Compound	Space group	Case	measured	Theory	Calculated smallest valence-to-conduction band gap at the same k-point [eV]
Ca4 Se5 Sr2 Te1	C2	sheared by +3.38% between the [100] and [010] axes	-	PBEsol	2.327
H1 S1 Sc1	P$\bar{6}$m2	-	-	PBE0	2.396
zircon-type scandium orthovanadate	-	-	optical gap = 3.49 eV (77 K, lowest band of the luminescence excitation spectrum)	optB88-vdW	2.521
SnGeSe4	C2/m	-1.5% biaxial strain in the (100) plane	-	HSE06+D3(BJ)	0.966
O8 Pt1 S1 Se1	Cm	-	-	MGGAC	2.835
Be2SSe	I-42d	-	-	HISS	4.123
Ag1 Bi1 F4	I4$_{1}$/amd	+0.8% biaxial strain parallel to (001)	-	WC	3.102
Cd2Hg5Te7	R3m	on the lattice of Mg2Hg5Te7	-	HSE06	0.232
Be1 Te3 Zn2	P3m1	-	-	AK13	2.692
As1 Ba1 Cl1 Sr1	R3m	-	-	TASK	2.514
Al2 As5 In4 P1	P3m1	-	-	HSE06	1.129
Lu1 O3 Y1	Pnma	+4.5% biaxial strain parallel to (001)	-	HSE06	5.672